First-principles data

DFT-PBEsol predicts that KLaZr$_{2}$O$_{6}$ (P4/mmm) (under 10 GPa) (remark: doubtful) has a harmonic mean of the directional hole effective masses of 1.311 m_e. GFN1-xTB (tight binding) gives ordered PbTe$_{0.25}$Se$_{0.75}$ (Pm$\bar{3}$m) (-1.2% axial strain in the [111] direction) a wavenumber of the lowest-lying optical phonon at the Brillouin zone centre (negative if imaginary) of -64.11 1/cm. GFN1-xTB (tight binding) gives bcc Nb ((001)-plane biaxial strain: +1%) a volume per atom of 19.2 A^3/atom. In the lab, unstrained Nb (Im-3m) shows a volume of 17.98 Å³/atom (diffraction). PET-OMat-S (machine-learned potential) gives spinel ZnAl$_{2}$Se$_{4}$ a volume per atom of 21.8 A^3/atom. In experiments on ZnAl2Se4 (I-4), the volume is 23.58 Å³/atom (diffraction). DFT (LDA) predicts that InGaScAlO$_{6}$ (Cm) (+3% axial strain in the [010] direction) has a calculated bandgap of 2.34 eV. PBE+D3(BJ) gives AuInSn (I4mm) an electronic DOS in a window of about ±0.2 eV centered on the Fermi energy of 0.489 states/eV per atom. PBE+D3(BJ) predicts that Sb4Se3SI4 (Pm) (+2% uniaxial strain along [100]) has an average electron effective mass of 0.31 m_e. MACE-MPA-0+D3(BJ) (machine-learned potential) predicts that an ultrathin sheet of GdYBr$_{6}$ (isotropic in-plane strain of -1%) has a strain energy per atom of 0.612 meV/atom and an average in-plane stress (tensile positive) of -0.176 N/m. PBE0@PBE predicts that an ultrathin sheet of ordered Bi$_{2}$Te$_{0.5}$Se$_{2.5}$ has a calculated smallest valence-to-conduction band gap at the same k-point of 2.289 eV. DFT-PBEsol predicts that GaScO$_{3}$ (R32) has a Voigt–Reuss–Hill shear modulus of 83.27 GPa, a Young's modulus (Voigt–Reuss–Hill average) of 219.4 GPa, an elastic stiffness constant C$_{11}$ of 338.0 GPa, an elastic stiffness constant C$_{12}$ of 161.7 GPa and an elastic stiffness constant C$_{13}$ of 131.9 GPa. DFT-PBE predicts that ordered Si$_{0.1}$Ge$_{0.9}$ (Imm2) has a calculated bandgap of 0.00 eV. DFT-PBEsol gives In$_{2}$GaPAs$_{2}$ (Cm) an enthalpy of formation of -0.24 eV atom⁻¹. PBE0 gives BaSnTi$_{2}$O$_{6}$ (P4/mmm) a calculated bandgap of 3.19 eV. DFT-PBEsol predicts that ordered Si$_{0.5}$Sn$_{0.5}$ (Fmmm) (remark: without LO-TO splitting) has a highest-frequency Γ mode without LO–TO splitting of 417 1/cm. DFT-PBEsol predicts that Mg$_{3}$TeO$_{6}$ (R$\bar{3}$) has a ρ of 4.442 g/cm³, an average nearest-neighbour interatomic distance of 1.961 Å, a cell length a of 8.610 Å, a c-axis lattice parameter of 10.36 Å and an average distance from the Mg site to its 6 nearest neighbors of 2.122 Å. In the lab, Mg3TeO6 (R-3) shows a density of 4.47 g/cm³ (rhombohedral Mg3TeO6 type, X-ray density) and a = 8.597, c = 10.316 Å (rhombohedral Mg3TeO6 type, X-ray diffraction). PBE+D3(BJ) predicts that ordered In$_{0.25}$Ga$_{0.75}$Se$_{0.75}$S$_{0.25}$ (P3m1) ((0001)-plane biaxial strain: +2%) has a cell length a of 3.863 Å, a c-axis lattice parameter of 15.77 Å, a ρ of 4.831 g/cm³, an average nearest-neighbour interatomic distance of 2.507 Å, a shortest center-to-vertex distance in the In coordination polyhedron of 2.621 Å and a first-shell In bond distance (max.) of 2.623 Å.